## Cl6Mg (P-1)
r²SCAN results
modulus of elasticity in shear: 6 GPa
elastic modulus (E): 15 GPa

## AgCoO4P (Pnma)
r²SCAN+U+rVV10 results
modulus of elasticity in shear: 38 GPa
elastic modulus (E): 102 GPa

## Ge2SSe (Pmc21)
r²SCAN+rVV10 results
modulus of elasticity in shear: 22 GPa
elastic modulus (E): 53 GPa

## As2GeS6 (R3)
r²SCAN+rVV10 results
modulus of elasticity in shear: 16 GPa
elastic modulus (E): 40 GPa

## BaF4K2 (I41/amd)
r²SCAN results
modulus of elasticity in shear: 18 GPa
elastic modulus (E): 48 GPa

## huebnerite MnO4W
r²SCAN+U+rVV10 results
modulus of elasticity in shear: 58 GPa
elastic modulus (E): 153 GPa

## Pt5SiSb (P4/mmm)
r²SCAN results
modulus of elasticity in shear: 25.7 GPa
elastic modulus (E): 74 GPa

## Al3Mn4Ti2 (P-3m1)
r²SCAN results
modulus of elasticity in shear: 67 GPa
elastic modulus (E): 162 GPa

## FeTa (R-3m)
r²SCAN results
modulus of elasticity in shear: 99 GPa
elastic modulus (E): 254 GPa
experiment: Ta0.5Fe0.5 (alloy, R-3m): Young's modulus = 271 GPa (nanoindentation)

## CrSi2-type Ge2Ta
GGA-PBEsol results
modulus of elasticity in shear: 116 GPa
elastic modulus (E): 283 GPa

## In3La3Rh2 (C2/m)
r²SCAN results
modulus of elasticity in shear: 32 GPa
elastic modulus (E): 82 GPa

## ThMg2 (Fd-3m)
r²SCAN results
modulus of elasticity in shear: 21 GPa
elastic modulus (E): 55 GPa

## CuPt-ordered GaAlAs2 (R3m)
r²SCAN results
modulus of elasticity in shear: 46 GPa
elastic modulus (E): 115 GPa

## Cu2GeS3TeZn (Cm)
r²SCAN+rVV10 results
modulus of elasticity in shear: 33 GPa
elastic modulus (E): 87 GPa

## Ru3Si (P4/mmm)
r²SCAN results
modulus of elasticity in shear: 184 GPa
elastic modulus (E): 459 GPa

## HgLi3N (Pm-3m)
r²SCAN results
modulus of elasticity in shear: 32 GPa
elastic modulus (E): 78 GPa

## rocksalt CeN
r²SCAN results
modulus of elasticity in shear: 80 GPa
elastic modulus (E): 196 GPa

## Li2MnSi2O6 (Fdd2)
r²SCAN+U results
modulus of elasticity in shear: 37 GPa
elastic modulus (E): 95 GPa

## AgO (P21/c)
r²SCAN results
modulus of elasticity in shear: 20 GPa
elastic modulus (E): 55 GPa

## CoCuSn2Zr2 (I-42d)
r²SCAN results
modulus of elasticity in shear: 75 GPa
elastic modulus (E): 189 GPa

## Hf3O8Sn (P1)
r²SCAN results
modulus of elasticity in shear: 91 GPa
elastic modulus (E): 239 GPa

## GaO3Si (P-31m)
r²SCAN results
modulus of elasticity in shear: 80 GPa
elastic modulus (E): 205 GPa

## K2N2Si (I-42d)
r²SCAN results
modulus of elasticity in shear: 84 GPa
elastic modulus (E): 203 GPa

## Sr3Zr2O7 (Cmc21)
r²SCAN results
modulus of elasticity in shear: 67 GPa
elastic modulus (E): 173 GPa

## 3R-CuInO2
r²SCAN+rVV10 results
modulus of elasticity in shear: 39 GPa
elastic modulus (E): 107 GPa

## AuO2Sc (P63/mmc)
r²SCAN results
modulus of elasticity in shear: 44 GPa
elastic modulus (E): 121 GPa

## NiO4V (C2/c)
r²SCAN results
modulus of elasticity in shear: 55.8 GPa
elastic modulus (E): 141 GPa

## TbTiSi (P4/nmm)
r²SCAN results
modulus of elasticity in shear: 59 GPa
elastic modulus (E): 146 GPa

## Mg24Y5 (I-43m)
r²SCAN results
modulus of elasticity in shear: 22 GPa
elastic modulus (E): 57 GPa

## α-As2Cu2O7
r²SCAN results
modulus of elasticity in shear: 38 GPa
elastic modulus (E): 97 GPa

## B3NiTa3 (Cmcm)
r²SCAN results
modulus of elasticity in shear: 209 GPa
elastic modulus (E): 506 GPa

## BaMg2O3 (Immm)
r²SCAN results
modulus of elasticity in shear: 68 GPa
elastic modulus (E): 171 GPa